According to rev-vdW-DF2, WMoTe4 (#12) (uniaxial strain ε = +0.8% along [001]) has a V/N of 25.5 Å³ per atom.
According to DFT (PBEsol), 4H-SiC (uniaxial strain ε = +0.8% along [1-100]) has a V/N of 10.4 Å³ per atom. When unstrained SiC (R3m) is measured, the volume is 10.36 Å³/atom (diffraction).
According to DFT (PBEsol), Ge5Si3 (#156) (2 GPa) has a V/N of 21.1 Å³ per atom.
According to MACE-MPA-0+D3(BJ) (machine-learned potential), GeSiO4 (#4) (uniaxial strain ε = +1% along [100]) has a V/N of 15.7 Å³ per atom.
At the WC level, FeYAsS (#129) (spin polarization neglected) (remark: doubtful: it includes the strain energy of another functional's geometry) shows an E − E_FM (reference started ferromagnetic) of -197.9 meV per Fe atom.
At the DFT (PBEsol) level, Ga2NSb (#115) (remark: without LO-TO splitting) shows a highest phonon wavenumber at q = 0 (without LO–TO splitting) of 420 cm⁻¹.
According to r2SCAN meta-GGA, AuAg7InSn (#6) has a cell parameter a of 5.101 Å, a unit-cell parameter b of 3.146 Å, a lattice parameter c of 11.87 Å, a density of 10.41 g/cc, an average distance from each atom to its closest neighbor of 2.881 Å and an interaxial angle β in the conventional cell of 96.72 deg.
According to DFT (PBE), Li2CdNb2O7 (#139) (lattice parameters set to Li2SrNb2O7 values) has a calculated band gap E_g of 1.68 eV.
According to HSE06@PBE, Sn3SiO8 (#3) (lattice parameters set to Sn3GeO8 values) has a calculated min. direct gap of 2.971 eV.
According to DFT (PBEsol), PbCd2S3 (#65) has a D(E) averaged from about 0.2 eV below to about 0.2 eV above E_F of 0.125 states/eV per atom.
According to DFT (PBE), sulvanite-type Cu3NbS4 has a V/N of 21.3 Å³ per atom. When it is measured, the volume is 20.80 Å³/atom (294 K, diffraction).
At the Tersoff (force field) level, α-quartz SiO2 (P3221) shows a V/N of 13.7 Å³ per atom. When it is measured, the volume is 12.58 Å³/atom (298 K, diffraction).
According to HSE06@PBE, KMgSb (P4/nmm) (-4.5% biaxial strain in the (001) plane) has a calculated min. direct gap of 2.148 eV.
At the r2SCAN meta-GGA level, MgZnO2 (#26) (uniaxial strain ∥ [100]: +3%, transverse dimensions constant) shows a calculated min. direct gap of 2.561 eV. Experimentally, MgZnO2 (alloy, P63mc) has a band gap of 4.5 eV (film).
At the DFT (PBE) level, HgSiN2 (P3m1) (at 5 GPa) shows a relative volume variation of -3.362 %.
At the DFT (PBE) level, ε-FeSi (ε_biax = -1% in the (111) plane) (remark: doubtful: the gap is so narrow that the bands may be crossed or inverted) shows a calculated band gap E_g of 0.13 eV. In the lab, unstrained FeSi (cubic B20, P213) shows a band gap of 0.07 eV (single crystal, 10 K, infrared reflectivity with Kramers-Kronig analysis).
According to DFT (PBE), Co3Ni2Ru (#164) has a V/N of 11.5 Å³ per atom.
At the DFT-LDA level, HFeS2 (Pnnm) shows a V/N of 11.1 Å³ per atom.
According to CHGNet 0.3.0 (machine-learned potential), cubic SrNbO3 has a V/N of 13.7 Å³ per atom. Experiment gives SrNbO3 (Pnma) a volume of 13.07 Å³/atom (diffraction).
According to PET-OMat-S (machine-learned potential), MoMnCdAl9 (#187) has a frequency of the lowest Γ-point optical mode (negative values denote imaginary frequencies) of -69.34 cm⁻¹.
At the MACE-MPA-0 (machine-learned potential) level, SnGe3HfSiN8 (Pm) (+1.5% uniaxial strain along [100]) shows an energy relative to the unstrained structure of 0.771 meV atom⁻¹ and a longitudinal stress in uniaxial tension (+) or compression (−) of 1.277 GPa.
At the SevenNet-0 (machine-learned potential) level, α-WB (uniaxial strain ε = -1% along [110]) shows an energy relative to the unstrained structure of 0.307 meV atom⁻¹ and a longitudinal stress in uniaxial tension (+) or compression (−) of -0.909 GPa.
At the r2SCAN meta-GGA level, PbHgTe2 (R-3m) (at 1 GPa) shows a V/N of 30.8 Å³ per atom.
At the r2SCAN meta-GGA level, VH2 (Fm-3m) (on the lattice of TiH2) shows a net magnetization of 0.57 Bohr magnetons per atom.